Calculations on monoclinic wolframite-type CuO₄W with DFT (PBEsol) (remark: not the ground state) yield a volume of 11 Å^3/atom. Measurements on CuO4W (P-1) find a volume of 11.02 Å³/atom (diffraction). Calculations on Al₃Bi₂GaP₂ (C2, no. 5) with DFT (r2SCAN) yield a hole eff. mass (directional harmonic avg.) of 0.198 mₑ and an excess enthalpy over a mechanical mixture of I4̄2d Al₂PBi and I4̄2d Ga₂PBi of 2.640 meV per atom. With PET-OMAD-S (machine-learned potential), we obtain for RbSeTl (R3m, no. 160) an elastic stiffness constant C44 of 11.81 GPa, a Voigt-Reuss-Hill Poisson ratio ν_VRH of 0.316, an aggregate compressional wave velocity VP of 2.123 km/s, a transverse elastic wave velocity in the polycrystal of 1.101 km/s and a θD from the mean sound velocity of 111.0 K. With DFT (r2SCAN), we obtain for 312 MAX phase C₂GeTi₃ (biaxially strained by +0.8% in the (0001) plane) a ρph(300 K) in the ab plane of 15.75 μΩ cm, a phonon resistivity ρph parallel to c at T = 300 K of 21.65 μΩ cm, a λep of 0.276 and a conduction-electron mean free path at 300 K of 9.643 nm. Experiment gives unstrained C2GeTi3 (MAX phase, P63/mmc) a resistivity of 28 μΩ cm (300 K, residual resistivity ratio 5.6). Experiment gives unstrained C2GeTi3 (P63/mmc) a resistivity of 28.6 μΩ cm (ceramic).